At the MACE-MPA-0 (machine-learned potential) level, MgO2 [Cmcm] shows an atomic volume of 10.7 Å3/atom. At the HSE06 level, Mg2HgZnTe4 [Pmm2] (+1.6% biaxial strain in the (100) plane) shows a calculated lowest direct bandgap of 1.629 eV. According to PBEsol, Ba5Ta4O15 [P-3m1, No. 164] (uniaxial strain ε = -0.8% along [1-100]) has a lowest zone-center optical phonon frequency (negative if imaginary) of 64.11 1/cm. According to PBEsol, HfMnRu2 [P4/mmm, No. 123] has a C12 of 113.3 GPa, a C13 of 162.0 GPa, a C33 of 332.9 GPa, a C44 of 124.5 GPa, a largest on-site spin moment of 3.257 μB and a νH of 0.284. According to PBEsol, CuAgAl2Se4 [I-4, No. 82] has a calculated band gap of 0.92 eV. According to M06-SX, Y2ScAlN4 [Pmmm, No. 47] has a calculated lowest direct bandgap of 1.739 eV. At the r²SCAN level, CuCN [P6mm, No. 183] shows a calculated lowest direct bandgap of 2.176 eV. According to PET-OMAD-S (machine-learned potential), Nb3MoSi2Ge2 [Pmm2, No. 25] (remark: doubtful: it relaxed to a cell whose proportions differ from the given one's by over 8%; without LO-TO splitting) has a highest optical phonon frequency at Γ of 409 1/cm. At the PBEsol level, Ti3TaIn2C2 [P3m1] (remark: without LO-TO splitting) shows a highest optical phonon frequency at Γ of 667 1/cm. According to r²SCAN, Au2GeSTe2 [P3m1, No. 156] has a heat of formation of 0.02 eV atom⁻¹. At the PBEsol level, Sc4BSe3 [Cmmm] shows a DOS near EF (about ±0.2 eV) of 0.292 states/eV per atom, a shear modulus (VRH average) of 62.00 GPa, a polycrystalline Young's modulus (Hill) of 152.2 GPa, a νH of 0.227, a vL (polycrystal) of 6.046 km/s and a polycrystalline transverse sound velocity of 3.591 km/s. According to HSE06, Au2O3 [Fdd2, No. 43] has a heat of formation of 0.07 eV atom⁻¹. In experiments on it, the formation enthalpy is -13 kJ/mol (powder, differential scanning calorimetry of thermal decomposition).